DFT results

Within mBJ, 3C-GaP is found to have a computed band gap Eg of 2.44 eV. Measurements on GaP (F-43m) find a band gap of 2.25 eV (p-type).

Ti3HfO8 in Immm (-0.75% strain applied along the [010] axis) was studied in PBEsol, where its computed Eg^dir equals 2.039 eV.

Within HSE06, rhombohedral TiBaO3 in R3m is found to have a computed band gap Eg of 4.01 eV. As measured, TiBaO3 (P4mm) has a band gap of 3.55 eV (polycrystal, optical band gap).

Within PBE, Ta3Te5Se in Cm is found to have an average distance from the Ta site to its 6 nearest neighbors of 2.777 Å.

Within HSE06@PBE, SnGeSSe in Pmc21 (biaxially strained by +1% in the (001) plane) is found to have a computed band gap Eg of 1.07 eV.

In4PSb3 in Pmm2 was studied in RPBE, where its computed band gap Eg equals 0.00 eV.

Li4NbO4 in I4/m (+1.5% uniaxial strain along [100]) was studied in PBEsol (remark: doubtful), where its D(E) averaged from about 0.2 eV below to about 0.2 eV above EF equals 0.028 states/eV per atom.

Within PBE, SnSe2O6 in P21/c is found to have a computed band gap Eg of 3.26 eV.

SnSSe in R3m was studied in PBEsol, where its mean atomic volume equals 24.7 Å³ per atom.

NbAlPb2O6 in P4/mmm was studied in PBE, where its mass per unit volume equals 8.355 g cm⁻³, its average distance from each atom to its closest neighbor equals 2.107 Å, its cell parameter a equals 3.984 Å, its c-axis length equals 7.891 Å and its average distance from the Al site to its 6 nearest neighbors equals 1.978 Å.

TiCuLi2NaSe4 in P-42m was studied in r2SCAN (remark: doubtful), where its hole effective mass (harmonic mean over directions) equals 1.573 m0.

Mo2W5 in I4/mmm (biaxially strained by -1.2% in the (001) plane) was studied in PBE, where its mean atomic volume equals 15.8 Å³ per atom.

elpasolite YNaRb2F6 was studied in r2SCAN, where its mean atomic volume equals 17.2 Å³ per atom. In the lab, it shows a volume of 17.59 Å³/atom (diffraction).

AlInRb2Se4 in I-42m was studied in PET-OMat-S (machine-learned potential) (remark: without LO-TO splitting), where its highest-frequency Γ mode without LO–TO splitting equals 339 cm⁻¹.

In5P3As2 in Imm2 was studied in GFN1-xTB (tight binding), where its mean atomic volume equals 27.1 Å³ per atom.

SnPbO3 in Amm2 was studied in LDA (remark: without LO-TO splitting), where its highest-frequency Γ mode without LO–TO splitting equals 649 cm⁻¹.